Q: What does DFT (PBEsol) give for SnSb₂Te₄ (I4̄m2, no. 119)?
A: The volume is 32.5 Å³ per atom.
Measurements on SnSb2Te4 (R-3m) find a volume of 31.94 Å³/atom (diffraction).

Q: What does SCAN give for CeCo2GeSi (I4mm) (remark: doubtful: it includes the strain energy of another functional's geometry)?
A: The energy of formation is -0.65 eV per atom.

Q: What does r²SCAN+rVV10 give for CrWN2 (P-6m2) (-0.5% biaxial strain in the (0001) plane)?
A: The net moment is 0.43 μB per atom.

Task: estimate the DFT (r2SCAN) result for Ge₂N₂O (Cmc2₁, no. 36) (remark: doubtful: it includes the strain energy of another functional's geometry).
Answer: energy of formation -0.63 eV per atom

Q: What does mBJ give for In₂GaAlO₆ (Cm, no. 8) (-2.4% equibiaxial strain in (100)) (remark: doubtful)?
A: The hole mass (harmonic mean over directions) is 1.895 m_e.

Task: estimate the PBE+D3(BJ) result for Bi₂Se₃ (Pnma, no. 62) (+1% equibiaxial strain in (100)).
Answer: mean electron mass 0.42 electron masses
As measured, unstrained Bi2Se3 (trigonal, R-3m) has an electron mass of 0.15 m_e (density-of-states).

Q: What does DFT (r2SCAN) give for Y₂AlBN₄ (Cm, no. 8) (pressure: 2.5 GPa)?
A: The volume is 12.9 Å³ per atom.

Task: estimate the HSE03 result for Ga₂PSb (P3m1, no. 156).
Answer: calculated band gap 0.00 eV

Task: estimate the rigid-ion Morse (force field) result for Ca₂SnZrO₆ (Fm3̄m, no. 225) (pressure: 10 GPa) (remark: without LO-TO splitting).
Answer: top optical phonon 1082 cm⁻¹

Q: What does DFT-LDA give for GeBr4 (P21/c) (at 3 GPa) (remark: doubtful)?
A: The mean electron mass is 0.80 electron masses.

Q: What does DFT (PBE) give for PtCoGeSi (Pmc2₁, no. 26) (uniaxial [100] strain of -3%)?
A: The longest distance from Ge to its first shell of neighbours is 2.832 Å and the mean transverse strain is 1.147 %.

Q: What does WC give for SnGeO₄ (Cmmm, no. 65) (uniaxial [001] strain of +3%)?
A: The calculated band gap is 0.75 eV.

Q: What does PBE+D3(BJ) give for ZrCl₄ (P2/c, no. 13) (applied [001]–[010] shear of +1.2%)?
A: The energy relative to the unstrained cell is 0.095 meV/atom and the shear stress is 0.126 GPa.

Task: estimate the DFT (PBE) result for Ru2CuAl6 (C2/m) (at 2.5 GPa).
Answer: lattice constant a 8.925 Å, lattice constant b 3.162 Å, lattice constant c 9.519 Å, density 5.650 g/cm³, mean distance to the nearest neighbour 2.592 Å and shortest distance from Ru to its first shell of neighbours 2.590 Å

Task: estimate the PET-OMat-S (machine-learned potential) result for Mg₂AsBr (R3m, no. 160).
Answer: elastic constant C44 6.23 GPa

Q: What does DFT-LDA give for a sheet of WTeSe?
A: The calculated band gap is 1.50 eV.